DFT-PBEsol gives the (11-20) surface plane of Cd2BaCTe (space group P3m1) (8.8 Å film) an electron affinity of 3.3 eV.
DFT-PBEsol gives B2 AlIr a formation energy of -0.9 eV/atom. Experiment gives AlIr (Pm-3m) a formation enthalpy of -185.5 kJ/mol (powder, direct synthesis calorimetry).
DFT-PBEsol predicts that Li3SbSe3 (space group R-3) has a formation energy of -0.9 eV/atom.
DFT (r2SCAN) predicts that a (010)-oriented film of NiPdSi2 (about 11 Å thick (on the ordered crystal's own axes)) has a density of states within about 0.2 eV of the Fermi level of 0.308 states/eV per atom.
PET-OMat-S+D3(BJ) (machine-learned potential) gives a 2D sheet of GaIn3Se3S (space group Pm) (2 layers) a cleavage energy of 0.3 J/m2.
PBE0@PBE gives the (010) surface plane of AlGaIn2As3P (space group Cm) (4.1 Å film) an ionization energy of 6.1 eV.
DFT-PBEsol gives luzonite-type InGa3P4 (space group P-43m) a volume of 21 Å³/atom.
DFT (LDA) gives TiHfSi4 (space group F222) (remark: doubtful: it includes the strain energy of another functional's geometry) a formation energy of -0.6 eV/atom.
PET-MAD-S 1.6 (machine-learned potential) gives P substituting for S in vysotskite (PdS) (space group P42/m) (1 in 16) a substitution energy of 0.7 eV.
DFT-PBE gives a silicon dopant on an arsenic site (site 2 of 2) in TiP-type ZrAs (1 in 16) a substitution energy of 1.1 eV.
DFT-PBE gives the (100) surface plane of Si5C (space group I-4m2) (7.1 Å film, hydrogen-capped) a theoretical smallest direct gap of 0.188 eV.
DFT-PBEsol predicts that AlIn3O6 (space group R3) has a density of 6.724 g/cm³, a mean distance to the nearest neighbour of 1.996 Å, a lattice constant a of 5.333 Å, a lattice constant c of 14.06 Å and a mean distance from In to its 6 nearest neighbours of 2.191 Å.
RPBE gives a 2D sheet of CdI2-type FeBr2 (space group P-3m1) (4 layers) a density of states within about 0.2 eV of the Fermi level of 0.857 states/eV per atom, a spin polarisation near the Fermi level of -100 % and a largest spin moment on one atom of 3.402 μB.
PBE+D3 predicts that N substituting for C in zinc-blende GeC (space group F-43m) (1 in 16) (remark: doubtful) has a net spin moment of the cell of 0.342 μB and a largest spin moment on one atom of 0.006 μB.
HSE03 gives neutral selenium on the sulfur site (site 2 of 3) in a sheet of ZrHf2SeS5 (36-atom cell) an electron affinity of 5.1 eV.
DFT-PBEsol predicts that NiPtGeSi (space group Pmn21) has a volume of 14 Å³/atom.